Calculated properties

According to HSE06@PBE, stishovite (SiO2) in P4_2/mnm, tetragonal (shear strain of +2.25% between the [110] and [001] directions) has a computed smallest direct gap of 7.508 eV. In experiments on unstrained SiO2 (P42/mnm), the optical gap is 8.75 eV (single crystal, 290 K, optical absorption threshold).
At the SCAN level, anti-NiAs-type NbN shows a density of states within about 0.2 eV of the Fermi level of 0.177 states/eV per atom and a mean Fermi velocity of 4.631 10⁵ m/s.
At the PET-OMat-S (machine-learned potential) level, ordered Ta0.75Nb0.25C in Cmmm, orthorhombic (ε_[001] = +1.5%, uniaxial) shows a volume of 11.4 Å³ per atom.
According to PET-MAD-S 1.6 (machine-learned potential), PbMgSeTe in R3m, rhombohedral has a shear modulus (Hill average) of 23.67 GPa, a Young's modulus (Hill average) of 60.61 GPa, an elastic constant C11 of 77.35 GPa, an elastic constant C12 of 31.27 GPa, an elastic constant C13 of 31.07 GPa and an elastic constant C33 of 72.35 GPa.
According to DFT (PBE), ordered Si0.5Ge0.5 in P6_3mc, hexagonal (remark: without LO-TO splitting) has a highest zone-center phonon frequency of 470 cm⁻¹. When Si0.5Ge0.5 (diamond-type random alloy, Fd-3m) is measured, the highest zone-centre phonon is 490 cm⁻¹ (film, 300 K, Raman scattering).
At the MEAM (force field) level, B2 CuPd ((001) biaxial strain, ε = +1%) shows a volume of 12.7 Å³ per atom. Experimentally, unstrained CuPd (Pm-3m) has a volume of 13.34 Å³/atom (diffraction).
At the DFT (PBEsol) level, Mo2HfTiO8 in Immm, orthorhombic (in the Zr2HfTiO8 lattice) shows a net magnetic moment of 0.33 μB per atom.
According to DFT-LDA, Ge2SbGaTe5 in P3m1, trigonal ((0001) biaxial strain, ε = -4.5%) has a volume of 25.2 Å³ per atom.
According to DFT (PBEsol), Si3Ge2Sn in P3m1, trigonal (ε_[1-100] = +2.25%, uniaxial) has a volume of 23.4 Å³ per atom.
According to DFT (PBE), CsLiCrO4 in F-43m (+3% biaxial strain in the (111) plane, other dimensions held) has a mean distance to the nearest neighbour of 1.957 Å, a shortest distance from O to its first shell of neighbours of 1.653 Å and a longest distance from O to its first shell of neighbours of 1.661 Å.
At the PBE0@PBE level, an ultrathin sheet of ordered In0.5Ga0.5Se shows a computed smallest direct gap of 3.110 eV.
At the r2SCAN meta-GGA level, Pb2ZrTiO6 in P4/mmm, tetragonal shows a formation energy of -2.63 eV per atom.
At the DFT (PBEsol) level, ZrSi5C5Sn in Cm shows a volume of 13.4 Å³ per atom.
According to optB88-vdW, SnSi7C4Ge4 in P3m1, trigonal (at p = 10 GPa) (remark: doubtful: the cells may differ in a second way, such as a distortion that only some of them made, so their differences needn't come from the stated change) has a density of states within about 0.4 eV of the Fermi level of 0.281 states/eV per atom.
At the MACE-MPA-0 (machine-learned potential) level, Zn2HfSnO6 in R3, rhombohedral shows a volume of 11.9 Å³ per atom.
At the PBE+U level, Ba3CaV2O9 in P6_3/mmc, hexagonal shows a volume of 14.6 Å³ per atom.